compound & space group & case & functional & remark & result & experiment \\
\hline
CdIr$_4$ & R$\bar{3}$m & biaxially strained by +1.5% in the (0001) plane & vdW-DF & - & DOS within ~0.2 eV of E$_F$ 1.028 states/eV per atom; strain energy per atom 11.09 meV per atom; mean in-plane stress σ$_∥$ (positive = tensile) 6.601 GPa & - \\
Pb2SnTiO6 & P4/mmm & - & LAK & doubtful & hole effective mass m$_h$* harmonically averaged over directions 1.436 m_0 & - \\
GaIn$_5$Se$_6$ & - & two-dimensional crystal, strained +3% along both in-plane axes & PBE+rVV10L & - & E$_{vac}$ − E$_{CBM}$ 4.63 eV & - \\
GeSi$_2$O$_6$ & C222 & - & PBE & - & calculated band gap 4.75 eV & - \\
PtNi$_7$ & Fm$\bar{3}$m & - & LAK & - & net magnetic moment μ 0.76 μB per atom & - \\
HfSiC2 & R3m & - & rSCAN & - & average volume per atom 13.1 Å^3/atom & - \\
HfTiCN & R3m & [1$\bar{1}$00] axis strained uniaxially by +2.4% & MACE-MPA-0 (machine-learned potential) & - & average volume per atom 11.1 Å^3/atom & - \\
zinc blende InN & - & - & GFN1-xTB (tight binding) & without LO-TO splitting & top zone-centre optical mode 425 cm^-1 & InN (F-43m): highest zone-centre phonon = 457 cm⁻¹ (film, Raman scattering) \\